Calculated properties

According to DFT (r2SCAN), orthorhombic VK2O3F (Pnma) has a net magnetic moment μ of 0.0 Bohr magnetons per atom. At the DFT-PBE level, cubic cobalt chromium oxide CoCr2O4 (Fd-3m) (remark: doubtful: a missing or small moment may come from starting with too little spin, or none) shows a density of states N(E) averaged over approximately EF ± 0.4 eV of 1.144 states/eV per atom. At the DFT (LDA) level, rhombohedral cesium bismuth fluoride CsBiF6 (R-3) shows a total (electronic + ionic) dielectric constant of 5. According to MACE-MPA-0 (machine-learned potential), rhombohedral GeSb2Te4 (R-3m) (-0.5% biaxial strain parallel to (0001)) has an E_strained − E_unstrained of 0.197 meV per atom and an average in-plane stress (tensile positive) of -0.209 GPa. At the GFN1-xTB (tight binding) level, rhombohedral indium gallium aluminum phosphide InGa2Al2P5 (R3m) (+3% biaxial strain parallel to (11-20)) shows an E_strained − E_unstrained of 17.12 meV per atom and an average in-plane stress (tensile positive) of 3.905 GPa. At the DFT-PBE level, orthorhombic scandium indium gallium nitride Sc2InGaN4 (Pmm2) (-0.5% biaxial strain parallel to (001)) shows a CBM effective mass of 0.48 m₀. Experimentally, TiCaO3 (orthorhombic perovskite, Pnma) has a smallest direct gap of 3.5 eV (Gamma-Gamma, approximate). At the HSEsol level, cubic perovskite TiCaO3 shows a calculated minimum direct energy gap of 3.833 eV. Experiment gives unstrained Ir (Fm-3m) a volume of 14.15 Å³/atom (diffraction). At the SevenNet-0 (machine-learned potential) level, fcc Ir (Fm-3m) (+1.5% biaxial strain parallel to (111)) shows a volume of 15 Å3/atom. According to r2SCAN+rVV10, trigonal NbWSe3Te (P3m1) has a density of states N(E) averaged over approximately EF ± 0.2 eV of 0.497 states/eV per atom. At the rSCAN level, beta-Li3PO4 (Pmn21) (+2.4% uniaxial strain along [001]) shows a hole effective mass (harmonic mean over directions) of 3.424 m₀. At the DFT-PBE level, trigonal hafnium telluride HfTe2 (P-3m1) (+3.6% biaxial strain parallel to (0001)) shows a density of states N(E) averaged over approximately EF ± 0.2 eV of 0.232 states/eV per atom and a Fermi velocity averaged over the Fermi surface of 4.039 10⁵ m/s. According to PBE+D3, tetragonal K2Si2O5 (I4_1/a) (-1% biaxial strain parallel to (110)) has a calculated minimum direct energy gap of 4.641 eV. According to DFT (LDA), monoclinic niobium vanadium oxide NbVO5 (Cm) has a calculated E_gap of 1.6 eV. At the DFT-PBE level, trigonal hafnium zirconium nitride HfZr2N3 (P-3m1) (uniaxial strain ε = +0.75% along [0001]) shows a ⟨ε⊥⟩ of -0.221 %. According to DFT-PBE, cubic nickel germanide NiGe (Pm-3m) has a single-crystal elastic constant C44 of 9.44 GPa. According to DFT (r2SCAN), cubic intermetallic LuPd3 (Pm-3m) has a density of states N(E) averaged over approximately EF ± 0.2 eV of 0.467 states/eV per atom and a Fermi velocity averaged over the Fermi surface of 4.783 10⁵ m/s. According to DFT-PBEsol, rhombohedral Co4GeSi3 (R3) (biaxially strained by +3% in the (0001) plane, cell otherwise fixed) has an E_strained − E_unstrained of 29.07 meV per atom and an average in-plane stress (tensile positive) of 13.36 GPa. According to DFT (r2SCAN), monoclinic cobalt platinum palladium silicide CoPt4Pd3Si8 (Pm) (uniaxial strain ε = +3.6% along [100]) has a longest Si–X distance (X = first-shell neighbor) of 2.841 Å and a ⟨ε⊥⟩ of -1.134 %. At the DFT (r2SCAN) level, tetragonal HgLi2SiTe4 (I-42m) (remark: doubtful) shows a hole effective mass (harmonic mean over directions) of 1.014 m₀. According to HSE06@PBE, a two-dimensional structure of Ge2SSe has an ionisation energy of 4.5 eV. At the revTPSS level, trigonal SnMg4SiO8 (P3m1) (uniaxial strain ε = +0.5% along [0001]) shows a CBM effective mass of 0.41 m₀. According to SevenNet-0 (machine-learned potential), tetragonal KCsNO8Br (I-4m2) has a softest optical mode frequency at q = 0 (negative if unstable) of 25.44 1/cm. According to DFT (LDA), tetragonal sodium cesium scandium fluoride Na2CsScF6 (I4/m) (remark: doubtful: it includes the strain energy of another functional's geometry) has an E_f of -3.3 eV atom⁻¹. At the r2SCAN+D4 level, In2Te5 (I4/m) shows a calculated E_gap of 1.3 eV.